Calculated properties

tetragonal Cu$_2$SrSnSe$_4$ (space group I$\bar{4}$2m, No. 121) was studied in GGA-PBEsol, where its average volume per atom equals 24.1 Å³/atom.
NaBi2TaO6 (space group R3) (R3 order with 29% unlike pairs) was studied in GGA-PBEsol, where its ΔH$_f$ equals -1.94 eV per atom.
trigonal ScAgS$_2$ (space group P3m1, No. 156) was studied in GGA-PBEsol, where its hole eff. mass (directional harmonic avg.) equals 0.435 m₀, its modulus of rigidity (Hill average) equals 21.66 GPa, its VRH Young's modulus equals 59.61 GPa, its c$_{11}$ equals 115.0 GPa and its c$_{12}$ equals 53.81 GPa.
Within vdW-DF3-opt1, tetragonal Ti$_4$CuAl (space group P4/mmm, No. 123) (biaxially strained by +1.5% in the (110) plane) is found to have an electronic density of states near the Fermi level (within about 0.2 eV) of 0.949 states/eV per atom.
Within r2SCAN meta-GGA, monoclinic TaNb$_{10}$ (space group C2/m, No. 12) (under 10 GPa) is found to have a maximum distance from Nb to its first-shell neighbors of 2.827 angstrom and a ΔV/V of -5.031 %.
monoclinic C$_2$P$_2$O$_6$S$_2$ (space group C2/c, No. 15) (under 6 GPa) was studied in mBEEF, where its m$_e$* equals 1.24 m₀.
tetragonal ErIrSi$_3$ (space group I4mm, No. 107) (under uniaxial strain of -0.8% in the [001] direction) was studied in r2SCAN meta-GGA, where its average volume per atom equals 16.9 Å³/atom.
Within DFT-LDA, tetragonal In$_4$GaN$_5$ (space group I$\bar{4}$, No. 82) is found to have a computed band gap E$_g$ of 0.00 eV. Measurements on Ga0.2In0.8N (alloy, P63mc) find a band gap of 0.98 eV (film, 10 K, photoluminescence).